Computed values

G₀W₀@HSE06 run on kesterite SnZnCu2S4, geometry optimized with r2SCAN finished: calculated band gap = 1.61 eV
hybrid DFT (HSE06) run on K2AmTeO6 in Fm-3m finished: calculated band gap = 2.08 eV
hybrid DFT (HSE06) run on Au3PbO6 in C2/m finished: calculated band gap = 0.84 eV
G₀W₀@HSE06 run on tetragonal scheelite VBiO4, geometry optimized with r2SCAN finished: calculated band gap = 3.52 eV
G₀W₀@HSE06 run on ZnCu2GeSe4 in I-4, geometry optimized with r2SCAN finished: calculated band gap = 1.37 eV; vs experiment: band gap = 1.38 eV (powder, diffuse reflectance)
hybrid DFT (HSE06) run on FrPoF6 in R-3m finished: calculated band gap = 1.58 eV
G₀W₀@PBE run on SnAg2BaS4 in I222, geometry optimized with r2SCAN finished: calculated band gap = 1.52 eV; vs experiment: band gap = 1.77 eV (orthorhombic, single crystal)
hybrid DFT (HSE06) run on OsRbOBr4 in C2/m finished: calculated band gap = 0.49 eV
G₀W₀@HSE06 run on ThOSe in P4/nmm, geometry optimized with r2SCAN finished: calculated band gap = 2.18 eV; vs experiment: band gap = 1.65 eV (single crystal, single-crystal optical absorption)
hybrid DFT (HSE06) run on Fe2Tl3Cl8 in P-1 finished: calculated band gap = 0.51 eV
hybrid DFT (HSE06) run on Ru2AgCsO8 in R-3 finished: calculated band gap = 0.98 eV
hybrid DFT (HSE06) run on CoCdTeO6 in P-31c finished: calculated band gap = 2.72 eV
GW (G₀W₀@r2SCAN) run on Ni3Ba2O8 in C2/m finished: calculated band gap = 1.55 eV
hybrid DFT (HSE06) run on PbxSn1−xS (x = 0.945) in Fm-3m, random substitutional alloy finished: calculated band gap = 0.71 eV
hybrid DFT (HSE06) run on Pu2LuO6 in Immm finished: calculated band gap = 0.82 eV
hybrid DFT (HSE06) run on ReBa3N4 in Pmn21 finished: calculated band gap = 0.45 eV
GW (G₀W₀@HSE06) run on GaHg2CuSe4 in I-4 finished: calculated band gap = 0.62 eV
GW (G₀W₀@r2SCAN) run on CuCdAlS3 in Cm finished: calculated band gap = 2.05 eV
GW (G₀W₀@r2SCAN) run on cotunnite-type ThS2 finished: calculated band gap = 2.07 eV
hybrid DFT (HSE06) run on Cr2YGdO8 in I-4m2 finished: calculated band gap = 1.83 eV
hybrid DFT (HSE06) run on Fe2SeS in P4mm finished: calculated band gap = 2.04 eV
r2SCAN+rVV10 run on K2AgBi in Cmcm finished: calculated band gap = 1.21 eV
hybrid DFT (HSE06) run on CsPa2S5 in Immm finished: calculated band gap = 0.89 eV
GW (G₀W₀@r2SCAN) run on CuYCaSe2S in Cmcm finished: calculated band gap = 2.26 eV
GW (G₀W₀@r2SCAN) run on Cu2MgIn2S5 in Cm finished: calculated band gap = 1.23 eV
hybrid DFT (HSE06) run on CaTlPS4 in P21/m finished: calculated band gap = 3.01 eV
hybrid DFT (HSE06) run on NiAg2K3F9 in P-3m1 finished: calculated band gap = 0.31 eV
hybrid DFT (HSE06) run on Rh4Cu3SrO12 in Im-3 finished: calculated band gap = 0.14 eV
hybrid DFT (HSE06) run on ZrLaBa2O6 in C2/m finished: calculated band gap = 0.17 eV
G₀W₀@r2SCAN run on Ag5CsTe3 in P42/mnm, structure from r2SCAN with the rVV10 vdW correction finished: calculated band gap = 0.56 eV
hybrid DFT (HSE06) run on Rb4NaCe3S8 in R-3m finished: calculated band gap = 1.15 eV
GW (G₀W₀@r2SCAN) run on SnAg2SeS2 in Cmc21 finished: calculated band gap = 1.16 eV